DFT results

At the MACE-MPA-0 (machine-learned potential) level, Ga₂Al₂N₃P in Cmm2, no. 35 shows a bulk elastic modulus of 122 GPa. At the PET-OMAD-S (machine-learned potential) level, SrAg3Ga2 in P6/mmm shows a bulk elastic modulus of 67 GPa. According to GGA-PBEsol, In4PAs2Sb in I-4 has a bulk elastic modulus of 54 GPa. According to SevenNet-l3i5 (machine-learned potential), Sr₂Ir₃Ge in R3̄m, no. 166 has a bulk elastic modulus of 118 GPa. At the PET-OMAD-S (machine-learned potential) level, TaW₂Nb in F4̄3m, no. 216 shows a bulk elastic modulus of 226 GPa. According to GGA-PBEsol, V₃TaRu₂ in P4/mmm, no. 123 has a bulk elastic modulus of 248 GPa. At the PET-OMAD-S (machine-learned potential) level, Hf₂RhZn in Fm3̄m, no. 225 shows a bulk elastic modulus of 148 GPa. According to PET-OMat-S+D3(BJ) (machine-learned potential), BeZn7S5Se3 in P3m1 has a bulk elastic modulus of 72 GPa. According to HSE06 hybrid DFT, Ti₃TaZn₂ in P3̄m1, no. 164 has a bulk elastic modulus of 134 GPa. At the PET-MAD-S 1.6 (machine-learned potential) level, Mg2SeTe in P4/mmm shows a bulk elastic modulus of 54 GPa. At the GGA-PBEsol level, Sr₃La₃P₃Te₂Se in Cm, no. 8 shows a bulk elastic modulus of 54 GPa. According to GGA-PBEsol, Mo₇Ir in Pm3̄, no. 200 has a bulk elastic modulus of 290 GPa. According to PET-OMat-S (machine-learned potential), CdPb₂S₃ in Immm, no. 71 has a bulk elastic modulus of 54 GPa. According to GGA-PBEsol, ScZrTi₂Sb₂ in I4mm, no. 107 has a bulk elastic modulus of 113 GPa. According to PET-MAD-S 1.6+D3(BJ) (machine-learned potential), KMg₄PAs₂ in P4/mmm, no. 123 has a bulk elastic modulus of 31 GPa. According to GGA-PBEsol, Nb₃CrC₄ in Pm3̄m, no. 221 has a bulk elastic modulus of 304 GPa. Experimentally, SnS (Pnma) at ambient pressure has a bulk modulus of 38.68 GPa (polycrystal, 97% dense, ultrasonic speeds). At the r2SCAN meta-GGA level, herzenbergite (tin monosulfide) (under 1.5 GPa pressure) shows a bulk elastic modulus of 36 GPa. At the GGA-PBEsol level, CaZnAl in C2/m, no. 12 shows a bulk elastic modulus of 54 GPa. According to PET-OMat-S (machine-learned potential), BaMg₂S₃ in P3̄m1, no. 164 has a bulk elastic modulus of 58 GPa. At the GGA-PBEsol level, PbHg2MgTe2S2 in C2 shows a bulk elastic modulus of 32 GPa. According to GGA-PBEsol, Al₆N₂P₃As in P3m1, no. 156 has a bulk elastic modulus of 98 GPa. According to GGA-PBEsol, Mg2RhAl3 in R-3m has a bulk elastic modulus of 97 GPa. According to PET-MAD-S 1.6 (machine-learned potential), Si₃C₂Ge in I4̄m2, no. 119 has a bulk elastic modulus of 163 GPa. At the HSE06 hybrid DFT level, K₂HfWO₆ in Fm3̄m, no. 225 shows a bulk elastic modulus of 191 GPa. At the GGA-PBEsol level, NbTa₂Mo₃ in Cmm2, no. 35 shows a bulk elastic modulus of 235 GPa. At the SevenNet-0 (machine-learned potential) level, Hf₂AgNi in Amm2, no. 38 shows a bulk elastic modulus of 127 GPa. According to GGA-PBEsol, Cd₄Zn₂SeS₃Te₂ in C2, no. 5 has a bulk elastic modulus of 56 GPa. According to GGA-PBEsol, vacancy-ordered double perovskite Rb2WCl6 in Fm-3m has a bulk elastic modulus of 15 GPa. Experimentally, MoP2 (Cmc21) has a bulk modulus of 238 GPa (equation-of-state fit to compression data). At the GGA-PBEsol level, molybdenum diphosphide in C2/m, no. 12 shows a bulk elastic modulus of 196 GPa. According to GGA-PBEsol, Ti₃RuZn₄ in P4/mmm, no. 123 has a bulk elastic modulus of 128 GPa. At the GGA-PBEsol level, V4CrFe in P4/mmm shows a bulk elastic modulus of 233 GPa. According to GGA-PBEsol, HfAu2 in I4/mmm has a bulk elastic modulus of 179 GPa.